[HSE06] Sc2Sb2SeTe5 in Cm, monoclinic, (010) surface, 8.0 Å film (remark: doubtful: the step to a band edge, which was taken from another method's bands, may not hold here): computed band gap E_g = 0.74 eV
[PBE] GeZrO4 in P21/m, (010) surface, 3.7 Å film: computed band gap E_g = 3.79 eV
[r2SCAN] AgTe2Se in I4/mmm, tetragonal: computed band gap E_g = 0.00 eV
[PBEsol] BeZn2S2Se in Imm2, orthorhombic: computed band gap E_g = 2.55 eV
[LDA] NiAsP in Pca21, orthorhombic, (010) surface, 5.6 Å film: computed band gap E_g = 0.00 eV
[HSE03] Hf2TiSiO8 in I-4m2, tetragonal: computed band gap E_g = 5.11 eV
[r2SCAN] AlW2 in Fmmm, orthorhombic, (001) surface, 13.1 Å film: computed band gap E_g = 0.00 eV
[rSCAN] In2Al8P5As5 in Cm, monoclinic: computed band gap E_g = 1.46 eV
[HSE06@PBE] hexagonal La2O3, (0001) surface, 12.1 Å film: computed band gap E_g = 5.61 eV [experimental value: bulk La2O3 (P-3m1): band gap = 6.0 eV (indirect, approximate)]
[WC] cubic Li2S: computed band gap E_g = 3.65 eV
[LAK] GeSe2 in I-42d: computed band gap E_g = 2.16 eV [experimental value: GeSe2 (P21/c): band gap = 2.74 eV (at an unstated temperature)]
[HSE06@PBE] NaO3Cl in P21/m, monoclinic, (001) surface, 6.2 Å film: computed band gap E_g = 6.89 eV